Formula & Space group & Case & experiment & Functional & Remark & Result \\
\hline
LaNbO$_{4}$ & P2$_{1}$/c & (1 0 0) surface & - & r2SCAN+rVV10 & - & valence band maximum below the vacuum level 6.49 eV \\
Li$_{2}$VS$_{2}$ & P-3m1 & - & - & r2SCAN & - & highest magnetic moment on any atom 2.44 Bohr magnetons; volume magnetization μ$_{0M}$ 0.00 T; energy by which FM order is favored over the best competing order -34 meV per magnetic atom \\
K$_{3}$RhHfSb$_{3}$F$_{24}$ & Pmm2 & - & - & r2SCAN & the magnetic order is undecided & highest magnetic moment on any atom 2.14 Bohr magnetons; volume magnetization μ$_{0M}$ 0.07 T \\
GaAs$_{3}$O$_{9}$ & Cc & (1 3 3) surface & - & r2SCAN & perhaps lowered by a distortion & surface energy per unit area 0.95 J/m² \\
β-InSe & - & - & InSe (R3m): bulk modulus = 34.6 GPa (the Reuss average, a lower bound, from the elastic constants) & r2SCAN & - & K$_{0}$ 19 GPa \\
CuAl$_{5}$S$_{8}$ & P4$_{3}$32 & without spin polarization & Cu0.5Al2.5S4 (alloy, spinel, Fd-3m): density = 3.06 g/cm³ (X-ray density) & r2SCAN+rVV10 & - & mass density 3.06 g cm⁻³; cohesive energy 4.51 eV per atom \\
BaB$_{2}$Se$_{6}$ & Cmce & - & - & r2SCAN+rVV10 & - & mass density 4.70 g cm⁻³; E$_{hull}$ (compound itself excluded from the hull) 6 meV atom⁻¹; cohesive energy 4.13 eV per atom \\
Sr4Mg2RuO4 & I4/mmm & - & - & r2SCAN+rVV10 & - & net magnetic moment μ 0.00 μ_B/atom \\